Computed values

In the lab, CV2 (Pbcn) at ambient pressure shows a volume of 10.99 Å³/atom (diffraction). Within r2SCAN, CV2 [Pbcn] (at 10 GPa) is found to have a volume of 10 Å³ per atom.

Gd3Ni3AlGa2 [Amm2] was studied in PET-OMat-S (machine-learned potential), where its volume equals 18 Å³ per atom.

Within SevenNet-l3i5 (machine-learned potential), Zr2CoAs2 [P63/mmc] is found to have a volume of 18 Å³ per atom.

rhombohedral HfTiZrS3Se3 [R3] was studied in rev-vdW-DF2, where its volume equals 22 Å³ per atom.

Within LDA, hexagonal Kr [P63/mmc] is found to have a volume of 38 Å³ per atom.

Measurements on unstrained C14H12N2O4 (P-1) find a volume of 9.71 Å³/atom (173 K, diffraction). Within r²SCAN+rVV10, triclinic C14H12N2O4 [P-1] (-0.8% biaxial strain parallel to (001)) is found to have a volume of 9 Å³ per atom.

Within PET-OMat-S (machine-learned potential), rhombohedral Mg2Sc3MnS8 [R-3m] (under 2 GPa) is found to have a volume of 21 Å³ per atom.

Within LDA, orthorhombic HfSi3C4 [Amm2] (Amm2 site ordering) is found to have a volume of 11 Å³ per atom.

Within PBEsol, monoclinic Sr6TeS4Se [C2/m] (under 2 GPa) is found to have a volume of 28 Å³ per atom.

hexagonal Ta5BSn3 [P63/mcm] was studied in r2SCAN, where its volume equals 17 Å³ per atom.

Within MACE-MPA-0 (machine-learned potential), hexagonal Ti3GaN2 [P63/mmc] (under 10 GPa) is found to have a volume of 11 Å³ per atom.

tetragonal CrZn [P4/mmm] was studied in PBEsol (remark: not the ground state; doubtful), where its volume equals 12 Å³ per atom.

Within r2SCAN, rhombohedral Sc2InO [R-3m] is found to have a volume of 17 Å³ per atom.

Within PBEsol, hexagonal Ta2Nb2VN5 [P-6m2] is found to have a volume of 10 Å³ per atom.

CaCoSb2 [P4/nmm] was studied in PBEsol, where its volume equals 22 Å³ per atom.

Experimentally, Cr3Ir (Pm-3n) at ambient pressure has a volume of 12.85 Å³/atom (diffraction). A15 Cr3Ir (under 5 GPa) was studied in PET-OMAD-S (machine-learned potential), where its volume equals 12 Å³ per atom.